We ran r2SCAN on Sr2CoGe (space group R3m) (remark: doubtful: differences from other cells or methods may come from unequal k-meshes, smearings or other settings) and found that its elastic constant C44 is 3.36 GPa.
When CdTiN2 (space group P3m1) (on the lattice of ZnTiN2) is calculated with rVV10, the theoretical band gap is 1.43 eV.
We ran PET-OMat-S (machine-learned potential) on PbPd₇ (space group Fm-3m, no. 225) and found that its lowest optical phonon at the zone centre (negative if imaginary) is 71.35 cm⁻¹.
We ran vdW-DF2 on TiPdNiAl (space group P-6m2) (+2% biaxial strain in the (10-10) plane) (remark: doubtful: the differences between the cells may be largely numerical noise or rounding) and found that its density of states within about 0.2 eV of the Fermi level is 0.798 states/eV per atom.
We ran PBEsol on O₄SnTi (space group I-4m2, no. 119) and found that its elastic constant C33 is 218.5 GPa, its elastic constant C44 is 30.96 GPa, its Poisson's ratio (Hill average) is 0.379, its longitudinal speed of sound in a polycrystal is 6.917 km/s, its transverse speed of sound in a polycrystal is 3.050 km/s and its elastic Debye temperature is 439.9 K.
We ran PBEsol on Ba₃CaO₉Sn₂ (space group P-3m1, no. 164) (-2% (10-10) biaxial strain) and found that its density of states within about 0.4 eV of the Fermi level is 0.816 states/eV per atom, its energy relative to the unstrained cell is 7.106 meV/atom and its mean in-plane stress, positive in tension is -3.624 GPa.
We ran PBEsol on CoNiPt (space group P3m1, no. 156) and found that its lattice constant a is 2.622 Å, its lattice constant c is 6.193 Å, its density is 14.08 g/cm³, its mean distance to the nearest neighbour is 2.484 Å, its shortest distance from Ni to its first shell of neighbours is 2.415 Å and its longest distance from Ni to its first shell of neighbours is 2.645 Å.
When HfNbSe2Te2 (space group C2/m) is calculated with HSE06, the density of states within about 0.2 eV of the Fermi level is 0.335 states/eV per atom.
When MgSnP2O8 (space group C2/m) (+1% biaxial strain in the (010) plane) is calculated with MACE-MPA-0 (machine-learned potential), the volume is 12.2 Å³/atom.
When HfFeMg4 (space group F-43m) is calculated with PBEsol+SOC (remark: not the ground state), the net moment is 0.14 μB/atom.
We ran LDA on CrHf₆Sn₂ (space group P-62m, no. 189) and found that its energy of formation is -0.29 eV/atom.
We ran MACE-MPA-0+D3(BJ) (machine-learned potential) on CsKInBi (space group R3m) (at 1.5 GPa) and found that its volume is 39.0 Å³/atom.
When CuNaS (space group P6₃/mmc, no. 194) is calculated with BLYP (remark: doubtful: it includes the strain energy of another functional's geometry), the energy of formation is -0.79 eV/atom.
When Y3InS6 (space group Cmc21) is calculated with HSE06, the volume is 23.5 Å³/atom.
We ran r²SCAN+rVV10 on F₃GaV (space group Pm-3m, no. 221) (+2% (001) biaxial strain) and found that its largest spin moment on one atom is 2.357 μB, its energy relative to the unstrained cell is 6.505 meV/atom and its mean in-plane stress, positive in tension is 3.619 GPa.
When Cd₂Pb₂SSe₃ (space group Cm, no. 8) is calculated with HSE06, the lattice constant a is 13.76 Å, the lattice constant b is 4.154 Å, the lattice constant c is 7.204 Å, the density is 7.441 g/cm³, the mean distance to the nearest neighbour is 2.864 Å and the β of the conventional cell is 100.1 °.
We ran PET-OMat-S (machine-learned potential) on HfTi3MoC5 (space group R3m) and found that its elastic constant C44 is 187.6 GPa, its Poisson's ratio (Hill average) is 0.226, its longitudinal speed of sound in a polycrystal is 8.189 km/s, its transverse speed of sound in a polycrystal is 4.872 km/s and its elastic Debye temperature is 729.4 K.
We ran PBEsol on MnRu (space group P4/mmm, no. 123) and found that its transverse speed of sound in a polycrystal is 3.927 km/s and its elastic Debye temperature is 563.0 K.
Experiment gives Cd3Mg (P63/mmc) a volume of 21.22 Å³/atom (diffraction). We ran r2SCAN on Cd₃Mg (space group Pmmn, no. 59) and found that its volume is 21.0 Å³/atom.
When Be₄Cd₂Se₃Te₃ (space group P3m1, no. 156) ((0001) biaxial strain, ε_∥ = +2.4%, ε_⊥ = 0) is calculated with CAM-B3LYP, the theoretical band gap is 4.01 eV.
We ran RPA@r²SCAN on C₂GaSiZr₄ (space group P-6m2, no. 187) and found that its energy of formation is -0.84 eV/atom.
We ran MS2 on Ca2BiTaO6 (space group C2/m) (remark: doubtful: it includes the strain energy of another functional's geometry) and found that its energy relative to the Amm2 structure is -118.0 meV/atom.
When unstrained AgCNS (C2/c) is measured, the volume is 18.00 Å³/atom (293 K, diffraction). When monoclinic AgCNS (+1.5% uniaxial strain parallel to [100]) is calculated with PBEsol, the volume is 17.3 Å³/atom.
When As₂La₈S₃Sb₃ (space group C2/m, no. 12) (-0.5% uniaxial strain parallel to [001]) is calculated with PBEsol, the volume is 29.0 Å³/atom.
Experimentally, SnO2 (P42/mnm) has a band gap of 3.5 eV (n-type electrode). When rutile SnO2 (space group P42/mnm) (+1.5% biaxial strain in the (100) plane) is calculated with B3LYP, the theoretical band gap is 3.00 eV.
When Fe2Ru9Cu (space group P4/mmm) is calculated with mTASK (remark: doubtful), the density of states within about 0.4 eV of the Fermi level is 0.887 states/eV per atom, the spin polarisation near the Fermi level is -8.55 % and the largest spin moment on one atom is 2.950 μB.
We ran rev-vdW-DF2 on S₅SeV₃ (space group P3m1, no. 156) and found that its density of states within about 0.2 eV of the Fermi level is 0.618 states/eV per atom, its spin polarisation near the Fermi level is -34.10 % and its largest spin moment on one atom is 0.690 μB.
We ran HSE06 on K₂O₂Sr (space group P-3m1, no. 164) and found that its theoretical smallest direct gap is 0.942 eV.
When potassium metaaluminate (space group P6₃/mmc, no. 194) is calculated with HSE06, the theoretical band gap is 6.32 eV.
When C₂₀H₁₇ClN₂O₄ (space group P1, no. 1) is calculated with SCAN (remark: doubtful), the hole mass (harmonic mean over directions) is 7.259 m_e.
When MnPb4 (space group Fmmm) (+1% biaxial strain in the (001) plane) is calculated with r2SCAN (remark: not the ground state), the lattice constant a is 6.777 Å, the lattice constant b is 6.795 Å, the lattice constant c is 13.12 Å, the density is 9.718 g/cm³, the mean distance to the nearest neighbour is 2.942 Å and the shortest distance from Pb to its first shell of neighbours is 2.942 Å.
Experimentally, CH4N2O (P-421m) at ambient pressure has a volume of 9.11 Å³/atom (293 K, diffraction). We ran MACE-MPA-0+D3(BJ) (machine-learned potential) on urea (CH₄N₂O) (space group P-42₁m, no. 113) (pressure: 2 GPa) and found that its volume is 8.7 Å³/atom.